Calculated properties

r²SCAN+U gives Na4Fe3AlO8 (P1) a volume of 13.3 Å³/atom.
r²SCAN+rVV10 predicts that ScCr3As3 (P3m1) has a volume of 17.1 Å³/atom.
r²SCAN+U gives Ti2Ge2O5 (P-4m2) a volume of 13.1 Å³/atom.
r2SCAN gives ZnGa2ZrN4 (P3m1) (non-spin-polarized) a volume of 11.8 Å³/atom.
r²SCAN+U gives VWO4 (I41md) a volume of 10.9 Å³/atom.
r2SCAN gives NiGa3O3 (P-3m1) a volume of 13.0 Å³/atom.
r2SCAN gives SrCr3Si (P2_1/m) a volume of 19.3 Å³/atom.
r2SCAN gives Sr3LaScN4 (Cm) a volume of 19.4 Å³/atom.
r2SCAN predicts that InGa3O6 (Cm) has a volume of 11.4 Å³/atom.
r2SCAN gives MnFeHfN3 (Cmc2_1) a volume of 12.0 Å³/atom.
r²SCAN+rVV10 gives NiAuSn2Bi4 (P3m1) a volume of 27.1 Å³/atom.
r2SCAN predicts that Cs5AgS2 (P2_1/c) has a volume of 45.0 Å³/atom.
r²SCAN+U+rVV10 gives MnSnVO6 (Pca2_1) a volume of 10.5 Å³/atom.
r²SCAN+rVV10 predicts that BaTi2Se5 (P-3m1) has a volume of 24.5 Å³/atom.
r2SCAN gives NbRuSb half-Heusler a volume of 19.5 Å³/atom.
r²SCAN+rVV10 predicts that Fr2Nd2MgCdPo6 (P2_1/m) has a volume of 41.3 Å³/atom.
r²SCAN+rVV10 predicts that Y2NbS5 (R-3m) has a volume of 25.0 Å³/atom.
r²SCAN+rVV10 gives SnSi2O5 (Pna21) a volume of 13.9 Å³/atom.
r2SCAN predicts that MgFeAg2 (Fm-3m) has a volume of 16.5 Å³/atom.
r2SCAN gives Y2Cu5Bi (Imm2) a volume of 18.8 Å³/atom.
r2SCAN gives Al2Mo3N6 (P63/mcm) a volume of 9.7 Å³/atom.
r²SCAN+rVV10 predicts that Mo5P3 (P2_1/m) has a volume of 14.3 Å³/atom.
r²SCAN+rVV10 predicts that Zn3HfPN5 (Cmc21) has a volume of 11.0 Å³/atom.
r2SCAN predicts that Ag4RuO5 (P4/mbm) has a volume of 13.8 Å³/atom.
r2SCAN predicts that ScCoGe (P-62m) has a volume of 15.6 Å³/atom.
r²SCAN+U gives Ni2In2O5 (P1) a volume of 11.2 Å³/atom.
r²SCAN+rVV10 gives CdI2-type SiS2 (P-3m1) a volume of 18.3 Å³/atom. When SiS2 (I-42d) is measured, the volume is 21.34 Å³/atom (diffraction).
r2SCAN gives Pt3Zn5Sn2 (P6_3/mmc) a volume of 16.9 Å³/atom.
r²SCAN+U predicts that AgCuNi2Fe2O4(BO3)2 (Pbam) has a volume of 9.9 Å³/atom.
r2SCAN predicts that BaMnTaN3 (P21/c) has a volume of 16.3 Å³/atom.
r2SCAN gives YNb3C3 (P1) a volume of 13.9 Å³/atom.
r2SCAN gives RbLiO2 (C2/m) a volume of 14.2 Å³/atom.